Computed values

At the DFT (PBE) level, an ultrathin sheet of Bi2SeTe2 shows an EA of 4.61 eV.
At the LAK level, Na2SnMoO6 [R-3] (remark: doubtful) shows a m_e* of 1.24 m_e.
At the RPBE level, ordered Zr0.25Ti0.75N [No. 221] shows a mean density of states in a window of roughly ±0.2 eV centred on E_F of 0.449 states/eV per atom.
According to DFT-LDA, BaHgGeSe4 [No. 40] has a computed band-gap energy of 1.24 eV. Experiment gives it a band gap of 2.49 eV (powder).
At the DFT (PBEsol) level, Ta6NbC7 [No. 71] shows a frequency of the lowest Γ-point optical mode (negative values denote imaginary frequencies) of 99.81 cm⁻¹.
According to SevenNet-0 (machine-learned potential), Te2SO9 [Cmmm] has an arithmetic mean of the Voigt and Reuss shear moduli of 97.50 GPa, an E_VRH of 228.0 GPa, a VRH Poisson's ratio of 0.169, an isotropic aggregate V_P of 7.430 km/s, a transverse wave speed c_T in a polycrystalline solid of 4.688 km/s and a Debye temperature (elastic) of 645.8 K.
According to DFT (PBE), GeSiO4 [Cmmm] has a frequency of the lowest Γ-point optical mode (negative values denote imaginary frequencies) of 166.4 cm⁻¹.
At the DFT (PBEsol) level, CsRbMnHgF6 [P42/mmc] (remark: doubtful) shows a magnetic moment per atom of 0.49 μB per atom.
According to PET-MAD-S 1.6 (machine-learned potential), PbSn [No. 194] has a volume per atom of 32.5 Å^3/atom.
According to DFT (PBEsol), NbWCN [No. 156] has a ρ_0 × λ (∥ c) of 55.09 10⁻¹⁶ Ω m².
According to DFT (PBEsol), Ti2CN [P4/mmm] has a mean density of states in a window of roughly ±0.2 eV centred on E_F of 0.308 states/eV per atom and a mean magnitude of the group velocity on the Fermi surface of 6.089 10⁵ m/s.
According to optB88-vdW, ordered Ge0.25Si0.75O2 [No. 71] ((010) biaxial strain, ε = -1.5%) has a hole eff. mass (directional harmonic avg.) of 1.319 m_e.
According to DFT (PBEsol), MnP-type iron arsenide ((001) biaxial strain, ε_∥ = +1.6%, ε_⊥ = 0) has a mean distance to the closest neighbouring atom of 2.322 angstrom, a shortest As nearest-neighbour distance of 2.322 angstrom and a maximum distance from As to its first-shell neighbors of 2.474 angstrom.
At the CHGNet 0.3.0 (machine-learned potential) level, NbMoO5 [No. 107] shows a volume per atom of 19.1 Å^3/atom.
At the HSE06@PBE level, Cs2PdI6 [No. 139] ((001) biaxial strain, ε = -1%) shows a computed E_g^dir of 1.192 eV.
At the GFN1-xTB (tight binding) level, HfTi5N6 [No. 12] ((010) biaxial strain, ε = -0.8%) shows an E_strained − E_unstrained of 1.363 meV atom⁻¹ and an average in-plane stress (tensile positive) of -3.265 GPa.